Computed values

zincblende ZnTe, at 2 GPa
functional: PBE+U
volume: 28.0 Å^3/atom
experiment: ZnTe (F-43m) at ambient pressure: volume = 28.08 Å³/atom (diffraction)

intermetallic W₂Ag (P3̄m1)
functional: PET-OMat-S (machine-learned potential)
volume: 16.4 Å^3/atom

Au5Sn (R32)
functional: optB86b-vdW
volume: 18.4 Å^3/atom
experiment: volume = 17.88 Å³/atom (diffraction)

KO₃Br (R3m), ε_biax = +3.6% in the (0001) plane, all other strains zero
functional: r2SCAN
conduction-band effective mass: 0.74 m_0